Calculated properties

Task: estimate the SCAN result for the (010) surface of GaAl3PAs3 in Cm (6.0 Å film).
Answer: electron affinity 5.03 eV

Q: What does HSE06@PBE give for a (001) slab of galena (PbS) in Fm3̄m, #225 (15.1 Å film)?
A: The electron affinity is 3.46 eV.
Experimentally, PbS (Fm-3m) has an electron affinity of 4.6 eV (300 K).

Task: estimate the PBE+D3(BJ) result for a sheet of trigonal ordered GaSe₀.₅S₀.₅ in P3m1, #156 (3 layers) (remark: doubtful).
Answer: electron affinity 4.53 eV

Q: What does HSEsol give for the trigonal AgCuCl₂(112̄0) surface in P3m1, #156 (3.9 Å film)?
A: The electron affinity is 3.37 eV.

Task: estimate the LDA result for the (11-20) surface of MgHgSe2 in P3m1 (6.4 Å film).
Answer: electron affinity 4.32 eV

Q: What does HSE06 give for a (11-20) film of Al₂CTe (about 7 Å thick (on the ordered crystal's own axes), with S for the outermost Te)?
A: The electron affinity is 3.78 eV.

Q: What does PBE give for the rhombohedral InGaZnO₄(112̄0) surface in R3m, #160 (8.4 Å film)?
A: The electron affinity is 4.75 eV.

Task: estimate the PBEsol result for a sheet of MgCdI₃Cl.
Answer: electron affinity 4.05 eV

Task: estimate the PBE result for a (010) slab of brookite (TiO₂) (13.8 Å film).
Answer: electron affinity 5.55 eV
As measured, TiO2 (rutile, P42/mnm) has an electron affinity of 4 eV (single crystal, derived from Au barrier height, assuming effective mass 9 m0, Au Schottky barrier).

Q: What does PBEsol give for the matlockite-type BaFI(100) surface in P4/nmm, #129 (9.2 Å film)?
A: The electron affinity is 1.48 eV.

Task: estimate the rev-vdW-DF2 result for a sheet of monoclinic WMoSeTe₃ in C2/m, #12 (1 layer) (remark: doubtful).
Answer: electron affinity 3.98 eV

Q: What does HSEsol give for the rhombohedral In₅P₂AsSb₂(112̄0) surface in R3m, #160 (8.7 Å film)?
A: The electron affinity is 3.82 eV.

Task: estimate the PBEsol result for a (11-20) film of Sr2NF (about 8 Å thick ({110} on the underlying cubic axes)).
Answer: electron affinity 1.84 eV

Task: estimate the PBE+D3(BJ) result for the (0001) surface of alpha-quartz SiO2 in P3221 (12.7 Å film).
Answer: electron affinity 4.53 eV
When SiO2 (amorphous) is measured, the electron affinity is 0.9 eV (300 K, approximate).

Task: estimate the PBEsol result for the rhombohedral ordered Mg₀.₅Zn₀.₅Te(112̄0) surface in R3m, #160 (4.4 Å film).
Answer: electron affinity 3.06 eV

Task: estimate the r2SCAN+D3(BJ) result for a sheet of monoclinic SnGeS₂Se₂ in P2/m, #10 (1 layer).
Answer: electron affinity 5.61 eV

Task: estimate the rev-vdW-DF2 result for a sheet of 2H-WS₂ (5 layers).
Answer: electron affinity 4.29 eV
In experiments on WS2 (R3m), the electron affinity is 3.62 eV (film, 1 layer, inverse photoemission with UPS).

Q: What does PBEsol give for a (11-20) film of ZnSiPAs (about 8 Å thick (on the ordered crystal's own axes))?
A: The electron affinity is 4.67 eV.

Q: What does r2SCAN+D3(BJ)-ATM give for the orthorhombic YScInN₃(010) surface in Imm2, #44 (4.7 Å film)?
A: The electron affinity is 2.10 eV.

Q: What does PBEsol give for a sheet of MoS₂?
A: The electron affinity is 4.18 eV.

Q: What does PBEsol give for the (001) surface of rutile-type ZrO2 in P42/mnm (6.5 Å film)?
A: The electron affinity is 2.55 eV.
Measurements on ZrO2 (phase not stated) find an electron affinity of 2.4 eV.

Task: estimate the r2SCAN+rVV10 result for a sheet of rhombohedral BiSbSe₃ in R3m, #160 (1 layer) (remark: doubtful).
Answer: electron affinity 4.98 eV

Q: What does HSE06 give for a sheet of monoclinic ordered W₀.₅Mo₀.₅S₂ in C2/m, #12 (2 layers)?
A: The electron affinity is 3.91 eV.

Q: What does PBEsol give for the (10-10) surface of wurtzite HgTe in P63mc (16.0 Å film)?
A: The electron affinity is 4.63 eV.
Experiment gives HgTe (F-43m) an electron affinity of 5.5 eV.

Q: What does PBE+D3(BJ) give for a sheet of monoclinic In₃Se₂S in Cm, #8 (2 layers) (remark: doubtful)?
A: The electron affinity is 4.49 eV.

Task: estimate the LDA result for the rhombohedral ordered Sc₀.₅In₀.₅N(101̄0) surface in R3̄m, #166 (3.8 Å film).
Answer: electron affinity 4.04 eV

Q: What does r2SCAN give for the monoclinic ordered GeS₀.₅Te₀.₅(010) surface in Cm, #8 (8.1 Å film)?
A: The electron affinity is 4.01 eV.

Q: What does PBEsol give for the (010) surface of In3Ga3Sb2As4 in Cm (12.8 Å film)?
A: The electron affinity is 4.09 eV.

Task: estimate the PBE result for the (10-10) surface of wurtzite AlN in P63mc (10.8 Å film).
Answer: electron affinity 3.01 eV
As measured, AlN (P63mc) has an electron affinity of 1.9 eV.

Task: estimate the PBE result for a sheet of Pd2TeSe2S (remark: doubtful).
Answer: electron affinity 4.03 eV

Q: What does LDA give for the orthorhombic ordered Ge₀.₅Si₀.₅O₂(100) surface in Cmmm, #65 (12.1 Å film)?
A: The electron affinity is 5.80 eV.

Q: What does r2SCAN give for the (11-20) surface of SnSi2Ge3 in P3m1 (4.0 Å film, hydrogen-capped)?
A: The electron affinity is 2.82 eV.